Measurements on unstrained WMoS4 (alloy, P63/mmc) find a band gap of 1.4 eV (photoluminescence at ambient conditions). GFN1-xTB (tight binding) gives WMoS$_{4}$ [#187] (-1% strain applied along the [1-100] axis) (remark: doubtful: it relaxed to a cell whose proportions differ from the given one's by over 8%) a calculated band gap of 1.01 eV.
As measured, SiC (P63mc) has a band gap of 3.2 eV (4H, scanning tunnelling spectroscopy). PBEsol predicts that 4H-SiC (P63mc symmetry prior to optimization) has a calculated band gap of 2.11 eV.
PBEsol gives ScBiMn$_{2}$O$_{6}$ [#146] (+1.2% strain applied along the [0001] axis) (remark: doubtful: the gap is so narrow that the bands may be crossed or inverted) a calculated band gap of 0.05 eV.
GLLB-SC predicts that Cd$_{2}$Ga$_{2}$O$_{5}$ [#164] (under 4 GPa pressure) has a calculated band gap of 2.01 eV.